monoclinic Ge3 Si13 (Cm), -0.8% biaxial strain in the (001) plane | GLLB-SC | theoretical band-gap energy 0.91 eV
trigonal As1 In4 P1 Sb2 (P3m1), -2.25% biaxial strain in the (0001) plane | hybrid DFT (HSE06) | theoretical band-gap energy 0.00 eV
TiSi2GeO8 (P-1) | LDA+U | electron effective mass 1.62 m_0
monoclinic Cl4 Hf1 (P2/c), +0.5% uniaxial strain along [001] | PET-OMAD-S+D3(BJ) (machine-learned potential) | strain energy 0.077 meV atom⁻¹ | uniaxial stress (tension positive) 0.185 GPa
ScLaBiFeO6 (R3), +1.5% uniaxial strain along [0001] | DFT (r2SCAN) (remark: not the ground state) | highest spin moment of any atom 3.850 Bohr magnetons | strain energy 1.037 meV atom⁻¹ | uniaxial stress (tension positive) 1.722 GPa
cubic Al1 N1 (F-43m), +2.4% uniaxial strain along [111] | GW (G0W0 from PBE) | theoretical direct band gap 5.299 eV [lab value: Al1 N1 (F-43m): smallest direct gap 5.93 eV (film, spectroscopic ellipsometry)]
rhombohedral Ag1 Br1 Cl1 Na1 (R3m) | RPBE | hole eff. mass (directional harmonic avg.) 1.452 m_0 | GH 4.45 GPa | Hill Young's modulus EH 12.52 GPa | C11 30.59 GPa | C12 19.58 GPa
trigonal In1 N3 Sc2 (P-3m1) | DFT (PBEsol) | hole eff. mass (directional harmonic avg.) 0.407 m_0